First-principles data

crystal & space group & theory & remark & result & observed \\
\hline
K$_6$S$_5$ & P31m & HSEsol & - & volume 30.7 Å³ per atom & - \\
chloryl fluoride & Cc & r2SCAN & - & volume 16.8 Å³ per atom & - \\
C$_3$NBr & P2$_1$/m & r²SCAN+D4 & - & density 2.29 g/cm³; energy above competing phases 806 meV/atom & - \\
LiY2Pt & Fm-3m & r2SCAN & - & magnetic moment 0.00 μB per atom & - \\
iron(II) aluminate & I4$_1$/amd & r²SCAN+U & - & density 4.26 g/cm³; energy above competing phases -21 meV/atom & FeAl2O4 (spinel, Fd-3m): density = 4.21 g/cm³ \\
NaV$_2$H$_6$ & P4/mmm & r2SCAN & - & volume 10.4 Å³ per atom & - \\
V$_2$NiAl$_7$ & I4/mmm & r2SCAN & - & density 4.16 g/cm³; energy above competing phases 28 meV/atom; cohesive energy 4.30 eV/atom; states at Fermi level 0.25 per eV per atom & - \\
AuNbI$_6$ & P$\bar{3}$1c & HSE06 & - & calculated least direct gap 0.45 eV & - \\
Ta$_4$RuB$_4$ & Immm & PBE & - & density 13.73 g/cm³; energy above competing phases 21 meV/atom; cohesive energy 7.88 eV/atom; states at Fermi level 0.49 per eV per atom & - \\
rock-salt EuTe & Fm-3m & HSE06 & - & calculated least direct gap 1.24 eV & - \\
AlB2-type chromium diboride & - & r2SCAN & - & shear modulus 198.1 GPa; Young's modulus 461 GPa & shear modulus = 175 GPa (single crystal, 300 K, rectangular parallelepiped resonance), Young's modulus = 540 GPa \\
Cs$_2$MoBr$_2$Cl$_4$ & I4/mmm & r²SCAN+U+rVV10 & - & density 3.93 g/cm³; energy above competing phases 0 meV/atom & - \\
LaYB2N4 & R32 & r²SCAN+rVV10 & - & magnetic moment 0.00 μB per atom & - \\
AgCu$_2$I$_3$ & Cmme & r²SCAN+rVV10 & - & magnetic moment 0.00 μB per atom & - \\
CaRhSn$_2$ & Cmcm & PBE & - & magnetic moment 0.00 μB per atom & - \\
ordered K$_{0.5}$Na$_{0.5}$CuO$_2$ & Cmcm & r²SCAN+rVV10 & - & volume 13.2 Å³ per atom & - \\
TmAsS & Pnma & r2SCAN & 4f moments left out & magnetic moment 0.00 μB per atom & - \\
TlPb$_2$F$_5$ & Cmcm & HSE06 & - & calculated least direct gap 4.75 eV & - \\
NaFe$_2$O$_3$ & P$\bar{1}$ & r2SCAN & - & density 4.89 g/cm³; energy above competing phases 74 meV/atom; cohesive energy 4.76 eV/atom; states at Fermi level 0.29 per eV per atom & - \\
Sr$_2$AlPaO$_6$ & I4/m & HSE06 & - & calculated least direct gap 5.39 eV & - \\
ThMg2 & Fd-3m & PBEsol & - & logarithmic mean energy of the phonons that couple 7.0 meV; London penetration depth without defects 67 nm; coherence length without defects 260 nm; spread of the superconducting gap over the Fermi surface 51 %; product of λ and the phonons' mean square energy 73 meV² & - \\
strontium dihydride & Fm$\bar{3}$m & r2SCAN & - & density 2.96 g/cm³; energy above competing phases 28 meV/atom; cohesive energy 2.79 eV/atom & SrH2 (Pnma): cohesive energy = 2.69 eV per atom; SrH2 (distorted PbCl2 type, Pnma): density = 3.27 g/cm³ \\
KUOsO6 & F-43m & r2SCAN & - & density 7.18 g/cm³; cohesive energy 5.74 eV/atom & - \\
ZrGeTe4 & Cmc21 & r2SCAN & - & bulk modulus 20 GPa & - \\